First-principles data

When Sr$_4$Ga$_8$Ge$_{15}$ (#121) is calculated with r2SCAN+rVV10, the cell volume per atom is 22 Å^3/atom.

When the (11-2) facet of Sr$_3$Ca$_2$Ge$_2$N$_6$ (#15) is calculated with DFT-r2SCAN, the specific surface energy is 0.9 J m⁻².

We ran r2SCAN+rVV10 on the (001) facet of PbS (#130) and found that its ionization potential is 4.7 eV. Experiment gives PbS (Fm-3m) an ionisation energy of 5 eV (photoemission threshold).

We ran DD-RSH-CAM with spin-orbit coupling on CsAgTe (P63/mmc) and found that its calculated bandgap is 1.8 eV.

When SrBiCoTiO6 (P4mm) is calculated with DFT-r2SCAN, the maximum local magnetic moment is 2.62 μB, the magnetisation μ$_{0M}$ is 0.00 T and the energy by which FM order is favored over the best competing order is -299 meV per magnetic atom.

When CdScInO4 (Pnma) is calculated with DFT-r2SCAN, the B$_0$ is 166 GPa.

We ran perturbation theory (r2SCAN) on AgTe$_7$ (#5) (temperature: 600, bands: hse06, carriers: electrons, doping: 19) and found that its high-frequency dielectric constant used as input to AMSET is 26.6.

When the (001) facet of chalcopyrite NaPN$_2$ (#122) is calculated with DFT-r2SCAN, the specific surface energy is 1.9 J m⁻².

We ran the Bethe-Salpeter equation for an X-ray absorption spectrum (on r2SCAN's bands) on NOF$_3$ (#160) (element: N) and found that its σ$_{abs}$ at the first N K-edge XAS peak (BSE) is 17.81 Mb.

When the (310) surface of (SF3)(BF4) (I-4) is calculated with r2SCAN+rVV10 (remark: perhaps lowered by a distortion), the specific surface energy is 0.1 J m⁻².

We ran r2SCAN+U on Cs3CuO3 (Pbca) and found that its calculated bandgap is 1.1 eV.

We ran G₀W₀@r2SCAN, with spin-orbit coupling where it matters, averaged at 300 K, over all directions on Ca$_2$HfSnN$_4$ (#166) (start: r²SCAN, carriers: electrons) and found that its average electron effective mass (G0W0) is 0.49 mₑ.

We ran DFT-r2SCAN on Ag$_3$Zn$_4$Ga (#187) and found that its current spin polarization (I$_{maj}$ − I$_{min}$)/(I$_{maj}$ + I$_{min}$) is 0.00 %, its min. plasma freq. over all directions is 7.27 eV, its maximum directional plasma frequency ω$_p$,max is 7.92 eV, its ρλ figure of merit is 11.2 10⁻¹⁶ Ω m², its minimum ρλ over the transport axes is 10.4 10⁻¹⁶ Ω m² and its resistivity–mean free path product along the least favorable axis is 11.7 10⁻¹⁶ Ω m².

When B-phase VO$_2$ is calculated with DFT-r2SCAN, the cell volume per atom is 11 Å^3/atom. Experiment gives it a volume of 11.42 Å³/atom (diffraction).

We ran r2SCAN+U on 9R-BaMnO$_3$ (#166) and found that its crystal density is 6.15 g/cm^3 and its decomposition energy ΔE$_d$ (compound minus competing phases) is -27 meV per atom. In the lab, BaMnO3 (β, hexagonal, P63/mmc) shows a density of 6.07 g/cm³ (pycnometry).

When 2H-MoSe2 (P63/mmc) is calculated with DFT-r2SCAN, the ion-clamped dielectric constant (r²SCAN) is 12.89. In experiments on it, the electronic permittivity is 17.1 (2H, in the basal plane, infrared reflectivity).

When MgBeSiS$_4$ (#82) is calculated with DFT-r2SCAN, the net magnetic moment μ is 0.0 Bohr magnetons per atom.

We ran r2SCAN+U on CoFe$_3$Rh$_8$O$_{16}$ (#115) and found that its maximum local magnetic moment is 3.33 μB, its magnetisation μ$_{0M}$ is 0.04 T and its energy by which FM order is favored over the best competing order is -6 meV per magnetic atom.

We ran r2SCAN with independent particles and HSE06's gap on Ca$_2$InO(OH)$_3$ (#160) (gap: HSE06, wavelength: 589, thickness: 500) and found that its polarization-dependent absorption edge shift is 1.86 eV, its α(589 nm) is 17.82 per μm, its theoretical maximum solar cell efficiency for a film 500 nm thick is 14.2 % and its ε$_∞$ (IPA) is 4.70.

When Ti10CuGa2Sb5 (Cm) is calculated with r2SCAN+rVV10, the cell volume per atom is 17 Å^3/atom.

We ran Boltzmann transport at a constant relaxation time (r2SCAN's bands fitted to HSE06's, with spin-orbit coupling) on Sr$_2$LaGeN (#62) (temperature: 300, bands: hse06, doping: 20) and found that its Seebeck coefficient at 300 K and an electron concentration of 10²⁰ cm⁻³ in the constant relaxation time approximation is -142 μV K⁻¹, its electron conductivity effective mass m*$_c$ (n = 10²⁰ cm⁻³, T = 300 K) is 0.67 mₑ, its n-type N$_v$*K* at 300 K and a carrier density of 10²⁰ cm⁻³ is 2.5, its power factor S²σ at optimal electron doping at 300 K for a relaxation time of 10 fs is 8.6 μW/(cm K²), its peak thermoelectric power factor (PF) for electrons along the most favorable axis at 300 K with a constant relaxation time of 10 fs is 12.5 μW/(cm K²) and its ratio of the maximum n-type power factor along the best axis to the worst-axis power factor at the same carrier concentration and 300 K is 4.2.

We ran DFT-r2SCAN on the (103) surface of CuGaSi2As4 (I-42m) and found that its specific surface energy is 0.8 J m⁻².

We ran r2SCAN+U on MgNiO$_2$ (#166) and found that its cell volume per atom is 9 Å^3/atom.

We ran DFT-r2SCAN on MgHfN2 (R-3m) and found that its formation energy is -1.7 eV per atom.

We ran phonons at Γ and the response to a field (r2SCAN) on B$_2$O$_3$ (#63) and found that its ε$_{static}$ as supplied to AMSET is 4.2 and its effective POP energy is 94 meV.

We ran DFT-HSE06 on Ca$_2$LaInTe$_4$ (#139) and found that its calculated bandgap is 0.3 eV.

When ZnTeO3 (Pbca) is calculated with r2SCAN+rVV10, the calculated bandgap is 3.9 eV.

When V$_6$IrSi (#200) is calculated with DFT-r2SCAN, the electrical resistivity of a square nanowire 8 nm wide at 300 K (r2SCAN) is 104.0 μΩ·cm.

When ZrSiSe (#129) is calculated with DFT-PBEsol, the 300 K nanowire resistivity for a square cross section 8 nm on a side is 69.0 μΩ·cm.

We ran DFT-r2SCAN on the (001) facet of Sr$_3$CaB$_8$O$_{16}$ (#3) (alternative slab cut) and found that its specific surface energy is 0.8 J m⁻².

When Rh$_3$IrW$_2$O$_{12}$ (#35) is calculated with r2SCAN+U, the crystal density is 9.03 g/cm^3 and the decomposition energy ΔE$_d$ (compound minus competing phases) is 33 meV per atom.

We ran DFT-r2SCAN on the (110) facet of half-Heusler ScNiBi (spin polarization neglected) and found that its specific surface energy is 1.3 J m⁻².